Simulation summary

WC predicts that lanthanum molybdenum oxide (La3MoO6) (space group #148) (remark: not the ground state) has a total magnetic moment per atom of 0.30 μB/atom. HISS gives Zn3InO4 (space group I-42m) a calculated E_g of 0.00 eV. PBEsol gives CoPdO2 (space group R-3m) (on the lattice of RhPdO2) a phonon-limited in-plane resistivity ρ_ab at 300 K of 11.49 μΩ·cm, a phonon resistivity ρ_ph parallel to c at T = 300 K of 172.8 μΩ·cm, an e-ph coupling constant of 0.114 and an electron MFP at 300 K of 13.23 nm. When unstrained CoPdO2 (R-3m) is measured, the resistivity is 1070 μΩ cm (single crystal, along c, 300 K). When unstrained CoPdO2 (delafossite, R-3m) is measured, the resistivity is 2.6 μΩ cm (in the basal plane, 300 K, transport). PET-MAD-S 1.6 (machine-learned potential) gives BaSrLa2Ag8 intermetallic (space group #71) a wavenumber of the lowest-lying optical phonon at the Brillouin zone centre (negative if imaginary) of 38.08 cm⁻¹.